Simulation summary

We ran HSE06 on Mo2Pd5Ir [Amm2] (remark: without LO-TO splitting) and found that its ω_max(Γ) is 239 1/cm. We ran PBEsol on SiC [I212121] (remark: without LO-TO splitting) and found that its ω_max(Γ) is 864 1/cm. Measurements on SiC (3C (zinc blende), F-43m) find a highest zone-centre phonon of 797.5 cm⁻¹ (292 K, FTIR reflectance). We ran r²SCAN on Ba2Ag [I4/mcm] (on the lattice of Ca2Ag) (remark: without LO-TO splitting) and found that its ω_max(Γ) is 140 1/cm. When PdAg5 [Cmmm] (+2.4% biaxial strain in the (100) plane, other dimensions held) is calculated with PBEsol (remark: without LO-TO splitting), the ω_max(Γ) is 163 1/cm. When Ga2AlAs3 [P-3m1] is calculated with PBEsol (remark: without LO-TO splitting), the ω_max(Γ) is 217 1/cm. We ran r²SCAN on Ba2CN2Br2 [C2/m] (under biaxial strain of -1.5% in the (001) plane) (remark: without LO-TO splitting) and found that its ω_max(Γ) is 2006 1/cm. We ran r2SCAN+rVV10 on PbFe2I6 [C2/m] (on the lattice of PbMn2I6) (remark: without LO-TO splitting) and found that its ω_max(Γ) is 161 1/cm. When SrPt3O6 [Cmmm] is calculated with PBEsol (remark: without LO-TO splitting), the ω_max(Γ) is 663 1/cm.